Computed values

[PBEsol] Al2AsSb (R3m, No. 160), on the lattice of Ga2AsSb: calculated energy gap = 0.5 eV
[SevenNet-0 (machine-learned potential)] Ge6SiC5 (Cm, No. 8) (remark: doubtful: it relaxed to a cell whose proportions differ from the given one's by over 8%): modulus of rigidity (Hill average) = 44.10 GPa, Young's modulus (Voigt–Reuss–Hill average) = 116.4 GPa, Hill-averaged Poisson ratio = 0.320, polycrystalline P-wave velocity = 5.540 km s⁻¹, isotropic aggregate VS = 2.853 km s⁻¹, elastic Debye temperature θD = 400.6 K
[vdW-DF-C09] BST50 (BaSrTi2O6) (Pm, No. 6), at 6 GPa: volume per atom = 12 Å3/atom
[PBE] Li3Ni4NbO8 (C2/m, No. 12), no spin: volume per atom = 10 Å3/atom
[PBE] Cs2Sn2Cl3Br3 (P-4m2), +1.2% uniaxial strain along [100]: c-axis length = 11.52 angstrom, D_calc = 3.619 g/cm³, avg. NN distance rNN = 3.108 angstrom, minimum distance from Cs to its nearest neighbors = 3.996 angstrom, longest Cs–X distance (X = first-shell neighbor) = 4.199 angstrom, average lateral strain = -0.183 %
[PBEsol] ScAlN2 (P3m1, No. 156), +1.5% uniaxial strain along [0001], other dimensions held: calculated minimum direct band gap = 3.173 eV
[r2SCAN+rVV10] GaBN2 (P-62m, No. 189), at 0.5 GPa: unit-cell parameter a = 4.925 angstrom, c-axis length = 6.343 angstrom, D_calc = 4.058 g/cm³, avg. NN distance rNN = 1.558 angstrom, minimum distance from Ga to its nearest neighbors = 1.771 angstrom, longest Ga–X distance (X = first-shell neighbor) = 1.912 angstrom
[PBE] Mg5Zn2O7 (C2/m), -1.5% biaxial strain in the (100) plane: unit-cell parameter a = 13.26 angstrom, cell length b = 2.978 angstrom, c-axis length = 7.293 angstrom, D_calc = 4.523 g/cm³, avg. NN distance rNN = 2.107 angstrom, minimum distance from O to its nearest neighbors = 2.094 angstrom
[vdW-DF-cx] WReTe4 (P21/m, No. 11), at 6 GPa: volume per atom = 23 Å3/atom
[PBEsol] K4ZnP2 (R-3m) (remark: without LO-TO splitting): highest phonon wavenumber at q = 0 (without LO–TO splitting) = 412 1/cm [experiment: highest zone-centre phonon 415 cm⁻¹ (powder, far-infrared absorption)]
[rVV10] GaAsP2Te6 (R3, No. 146): lowest ω_opt(Γ) (< 0 if imaginary) = 41.34 1/cm
[PBEsol] RbKPtI6 (F-43m, No. 216), +0.75% uniaxial strain along [111]: volume per atom = 38 Å3/atom